Calculated properties

compound, symmetry, system, functional, remark, result, experiment
Rb2LaSbTe3S, Pm, -, PBEsol, doubtful, harmonic average of the effective mass of holes over crystal directions 0.724 mₑ, -
YAlGeO5, Pbam, -, PBEsol, doubtful, harmonic average of the effective mass of holes over crystal directions 1.302 mₑ, -
KBaSrO6At, F-43m, -, HSE06, doubtful, harmonic average of the effective mass of holes over crystal directions 2.090 mₑ, -
C20H16Br2, P-1, at 3 GPa, rVV10, doubtful, harmonic average of the effective mass of holes over crystal directions 2.278 mₑ, -
Hf2ZrSnO8, I-42m, -, PBEsol, -, harmonic average of the effective mass of holes over crystal directions 1.456 mₑ, -
Mg3Cd2S2Te3, Cm, -, MGGAC, -, harmonic average of the effective mass of holes over crystal directions 0.607 mₑ, -
CSe2, R-3m, -, LDA, -, harmonic average of the effective mass of holes over crystal directions 0.522 mₑ; C11 17.97 GPa; C12 13.18 GPa; C13 0.72 GPa; C33 67.64 GPa, -
Sr2CaNBi, P4/mmm, -, r2SCAN, -, harmonic average of the effective mass of holes over crystal directions 0.160 mₑ; highest zone-center phonon frequency of the computed cell 393.5 1/cm, -
MgZnSe2, P3m1, +4.5% uniaxial strain along [0001], r2SCAN, -, harmonic average of the effective mass of holes over crystal directions 0.435 mₑ; total energy per atom referenced to zero strain 12.68 meV per atom; stress along the uniaxial loading direction (positive for tension) 3.817 GPa, -
C6H6N2O2S, P-1, -, r²SCAN+D3(BJ), doubtful, harmonic average of the effective mass of holes over crystal directions 5.884 mₑ, -
MgSnP2O8, C2/m, -, r2SCAN, doubtful, harmonic average of the effective mass of holes over crystal directions 2.037 mₑ, -
BaZrPbO5, C2/c, +1% biaxial strain in the (100) plane, r2SCAN, doubtful, harmonic average of the effective mass of holes over crystal directions 1.234 mₑ, -
PbH3Cl, Cmc21, at 1 GPa, r²SCAN+D3(BJ), doubtful, harmonic average of the effective mass of holes over crystal directions 1.254 mₑ, -
Li2Ba2AsBi, Ama2, -, BEEF-vdW, -, harmonic average of the effective mass of holes over crystal directions 0.235 mₑ, -
BaZrO3, I4/mcm, +6.75% [100]/[001] shear strain, PBEsol, doubtful, harmonic average of the effective mass of holes over crystal directions 3.190 mₑ, -
γ-Ge3N4, Fd-3m, -0.8% biaxial strain in the (110) plane, r2SCAN, doubtful, harmonic average of the effective mass of holes over crystal directions 0.900 mₑ, -
Rb4In4As3P, P1, lattice fixed to that of K4In4As3P, r²SCAN+SOC, -, harmonic average of the effective mass of holes over crystal directions 1.131 mₑ, -
Sr2SiCN4, C2/m, "(001) biaxial strain, ε = -1.6%", r2SCAN, -, harmonic average of the effective mass of holes over crystal directions 1.294 mₑ; total energy per atom referenced to zero strain 2.300 meV per atom; average in-plane stress (tensile positive) -1.123 GPa, -
CO2, P42/mnm, at 1.5 GPa, LDA, doubtful, harmonic average of the effective mass of holes over crystal directions 2.453 mₑ, -
Sr3Al3Si2VO14, P321, -, PBEsol, doubtful, harmonic average of the effective mass of holes over crystal directions 3.371 mₑ, -
Ag2ZnSiO4, Pc, "(001) biaxial strain, ε = -1.6%", r2SCAN, doubtful, harmonic average of the effective mass of holes over crystal directions 2.905 mₑ, -
SrLu2HfO6, R-3, -, MS2, -, harmonic average of the effective mass of holes over crystal directions 3.244 mₑ, -
fcc Ar, -, at 4 GPa, rVV10, doubtful, harmonic average of the effective mass of holes over crystal directions 1.480 mₑ, -
2H delafossite CuAlO2, -, under uniaxial strain of +0.8% in the [11-20] direction, PBEsol, doubtful, harmonic average of the effective mass of holes over crystal directions 7.079 mₑ, "unstrained CuAlO2 (delafossite 3R, R-3m): hole mass = 0.9 m_e (single crystal, in the basal plane, 300 K, ARPES)"